At the r2SCAN meta-GGA level, pyrochlore Y2Zr2O7 shows a calculated least direct gap of 3.42 eV.

At the HSE06 hybrid DFT level, Li2PrGaS4 (I-42m, No. 121) (remark: 4f levels left out) shows a calculated least direct gap of 3.09 eV and a calculated band gap with spin-orbit coupling of 3.02 eV.

According to HSE06 hybrid DFT, SiPS (Pnma, No. 62) has a calculated least direct gap of 2.23 eV.

At the HSE06 hybrid DFT level, Ag2Au2SiSe4 (C2, No. 5) shows a calculated least direct gap of 1.78 eV.

According to HSE06 hybrid DFT, Sn(NH3)IF (P1, No. 1) has a calculated least direct gap of 3.89 eV.

According to HSE06 hybrid DFT, MgSi2O5 (P2/c, No. 13) has a calculated least direct gap of 6.88 eV.

According to HSE06 hybrid DFT, Tl2SmCl5 (Pnma, No. 62) (remark: 4f levels left out) has a calculated least direct gap of 4.41 eV and a calculated band gap with spin-orbit coupling of 4.12 eV.

According to HSE06 hybrid DFT, Ba4MgGe2N6 (Fddd, No. 70) has a calculated least direct gap of 2.89 eV.

At the r2SCAN meta-GGA level, half-Heusler TiNiSi shows a calculated least direct gap of 1.57 eV.

According to HSE06 hybrid DFT, Sc3Au3Sb4 (I-43d, No. 220) has a calculated least direct gap of 1.07 eV.

At the HSE06 hybrid DFT level, Ti5O9(SO3) (P-1, No. 2) shows a calculated least direct gap of 3.87 eV, a density of 3.64 g/cm³ and an energy above competing phases of 83 meV/atom.

According to HSE06 hybrid DFT, CaAgCdO3 (P-1, No. 2) has a calculated least direct gap of 0.82 eV and a calculated band gap with spin-orbit coupling of 0.68 eV.

At the HSE06 hybrid DFT level, Sr3W2O9 (C2/c, No. 15) shows a calculated least direct gap of 4.32 eV.

At the HSE06 hybrid DFT level, Ag3Ir7S12 (C2/m, No. 12) shows a calculated least direct gap of 1.83 eV, a calculated band gap with spin-orbit coupling of 1.74 eV, a density of 8.36 g/cm³ and an energy above competing phases of 74 meV/atom.

At the HSE06 hybrid DFT level, Mg3CdSb8 (P1, No. 1) shows a calculated least direct gap of 1.56 eV.

At the r2SCANh level, ZnMo3Se4 (P1, No. 1) shows a calculated least direct gap of 1.71 eV, a calculated band gap with spin-orbit coupling of 1.48 eV, a density of 6.92 g/cm³ and an energy above competing phases of 25 meV/atom.

At the HSE06 hybrid DFT level, AlCrP2O2N4 (P-1) shows a calculated least direct gap of 3.79 eV.

At the HSE06 hybrid DFT level, LiAl2PN4 (Pmn21, No. 31) shows a calculated least direct gap of 6.14 eV, a density of 3.12 g/cm³ and an energy above competing phases of -22 meV/atom.

At the HSE06 hybrid DFT level, IrPTe (Pbca, No. 61) shows a calculated least direct gap of 1.68 eV, a density of 10.44 g/cm³ and an energy above competing phases of 37 meV/atom.

According to HSE06 hybrid DFT, Na2Mo2O7 (C2/m, No. 12) has a calculated least direct gap of 5.45 eV, a calculated band gap with spin-orbit coupling of 5.28 eV, a density of 3.22 g/cm³ and an energy above competing phases of 5 meV/atom. Experiment gives Na2Mo2O7 (orthorhombic, Cmce) a density of 3.53 g/cm³.

At the HSE06 hybrid DFT level, Gd2CF2 (P-3m1, No. 164) shows a calculated least direct gap of 1.88 eV.

According to r2SCAN+U, ScTaO4 (Cmmm) has a calculated least direct gap of 3.13 eV.

At the r2SCAN meta-GGA level, HfIr2B2 (Cc, No. 9) shows a calculated least direct gap of 0.78 eV and a calculated band gap with spin-orbit coupling of 0.35 eV.

According to HSE06 hybrid DFT, CdSiO3 (P21/c) has a calculated least direct gap of 4.49 eV. Measurements on it find a band gap of 5.1 eV (powder, 10 K, synchrotron UV-VUV luminescence excitation edge).